Calculated properties

With HSE06, we obtain for VMoO5 (Pnma) a calculated smallest direct gap of 2.08 eV. In experiments on VMoO5 (P4/n), the band gap is 1.6 eV (photoacoustic spectroscopy).
Calculations on trigonal Y₂Sn₂Se₅ (No. 164) with G0W0 with spin-orbit coupling yield a calculated band gap of 1.07 eV.
Calculations on hexagonal Ba₅W₄O₁₅ (No. 194) with r2SCAN yield a density ρ of 8.15 g/cm3, an E_hull (compound itself excluded from the hull) of 75 meV atom⁻¹, an E_coh per atom of 6.29 eV per atom and a total DOS at the Fermi energy of 0.19 per eV per atom.
Calculations on rhombohedral ScGaAl₂S₆ (No. 160) with HSE06+D3 yield a calculated smallest direct gap of 2.81 eV, a calculated E_g (with SOC) of 2.42 eV, a density ρ of 3.07 g/cm3 and an E_hull (compound itself excluded from the hull) of 40 meV atom⁻¹.
With r2SCAN, we obtain for a tetragonal ThNH(102) slab (No. 129) a surface energy per unit area of 0.94 J/m².
Calculations on the (110) surface of MgHg2Se2S (Cmc21) with r²SCAN+rVV10 yield a surface energy per unit area of 0.36 J/m².
With G0W0 with spin-orbit coupling, we obtain for Cd2RuCl6 (R-3) a calculated band gap of 3.14 eV.
With r²SCAN+rVV10, we obtain for InV2Cl6 (P2/m) (face: (0 0 1)) a flatness of the equilibrium crystal shape of 2.91.